When NaGeBiTe3 [P3m1] (+1% uniaxial strain along [0001]) is calculated with rMGGAC, the harmonic mean of the directional hole effective masses is 0.558 m_0.
We ran PET-OMat-S (machine-learned potential) on tetragonal Fe5Pt4Ni [P4/mmm] and found that its average volume per atom is 12.9 Å³/atom.
When CsCl-type PbTe is calculated with GGA-PBEsol, the electronic density of states near the Fermi level (within about 0.2 eV) is 0.633 states/eV per atom and the average band velocity magnitude at E_F is 6.735 10⁵ m/s.
We ran GGA-PBEsol on tetragonal Na2MgSnS4 [I-42m] and found that its conduction-band effective mass is 0.29 m_0.
When tetragonal Fe3PdNi12 [P4/mmm] (under +3% shear between [001] and [110]) is calculated with EAM (force field), the total energy per atom referenced to zero strain is 3.481 meV per atom and the shearing stress is 3.273 GPa.
We ran r²SCAN on cubic SrMn7O12 [Im-3] ((001) plane strained biaxially by -3%) and found that its total magnetic moment per atom is 1.35 μB/atom.
When rutile SnO2 (biaxially strained by +3% in the (100) plane, cell otherwise fixed) is calculated with HSE, the calculated VBM–CBM gap is 2.18 eV. Experimentally, unstrained SnO2 (P42/mnm) has a band gap of 3.6 eV (300 K, optical).
We ran GGA-PBEsol on rhombohedral Ga3B4As4Sb3 [R3m] and found that its heat of formation is 0.19 eV atom⁻¹.
When monoclinic Sr3Zn4Si2 [C2/m] (6 GPa) is calculated with OFR2, the electronic density of states near the Fermi level (within about 0.2 eV) is 0.399 states/eV per atom.
We ran MACE-MPA-0 (machine-learned potential) on orthorhombic Y2TiN3 [Cmmm] and found that its heat of formation is -1.57 eV atom⁻¹.
When vacancy-ordered double perovskite Rb2SeBr6 (-1.2% [111] uniaxial strain) is calculated with DFT-LDA (remark: doubtful), the harmonic mean of the directional hole effective masses is 1.126 m_0.
When monoclinic C4OS5 [Pc] (2 GPa) is calculated with r2SCAN+D3(BJ), the conduction-band effective mass is 1.51 m_0.
We ran r²SCAN on rhombohedral RuAuF6 [R-3m] (remark: doubtful) and found that its conduction-band effective mass is 2.41 m_0.
We ran HSE06@PBE on hexagonal LiBC [P63/mmc] and found that its calculated minimum direct band gap is 1.949 eV.
We ran GGA-PBEsol on cubic PuTl3 [Pm-3m] (biaxially strained by +4.5% in the (111) plane, cell otherwise fixed) and found that its total magnetic moment per atom is 0.00 μB/atom.
We ran GGA-PBEsol on InAl6P7 [R3m] (+2% uniaxial strain along [11-20], other dimensions held) and found that its conduction-band effective mass is 0.35 m_0.
When rhombohedral Er2SbSe [R-3m] (fixed Sc2SbSe cell) is calculated with GGA-PBEsol, the electronic density of states near the Fermi level (within about 0.2 eV) is 3.130 states/eV per atom, the average band velocity magnitude at E_F is 0.585 10⁵ m/s, the spin polarization P close to the Fermi level is -94.60 % and the largest atomic spin magnetic moment is 2.531 Bohr magnetons.
We ran HSE06+D3 on C5H9NSe3S [P1] and found that its conduction-band effective mass is 1.75 m_0.
When Heusler TiFe2Al is calculated with GAM (remark: doubtful), the total magnetic moment per atom is 0.92 μB/atom. Measurements on TiFe2Al (phase not stated) find a saturation moment per atom of 0.0275 μB (4.2 K).
When orthorhombic MnFe [Pmma] is calculated with GGA-PBEsol, the electronic density of states near the Fermi level (within about 0.2 eV) is 1.161 states/eV per atom and the average band velocity magnitude at E_F is 3.106 10⁵ m/s.
We ran MACE-MPA-0 (machine-learned potential) on cubic Ti7AlN2 [Fm-3m] (remark: without LO-TO splitting) and found that its top zone-centre optical mode is 539 cm-1.
We ran ωB97X on Kr [P63/mmc] and found that its calculated minimum direct band gap is 12.93 eV. Experiment gives Kr (solid, Fm-3m) a band gap of 11.61 eV.
When hexagonal BaCo2Ge [P63/mmc] is calculated with PBEsol+SOC, the total magnetic moment per atom is 0.66 μB/atom.
We ran r²SCAN on hexagonal SrGa2P2 [P63/mmc] (fixed SrAl2P2 cell) and found that its nearest-neighbor distance averaged over all atoms is 2.580 Å and its average Ga-site bond length (4 nearest neighbors) is 2.460 Å.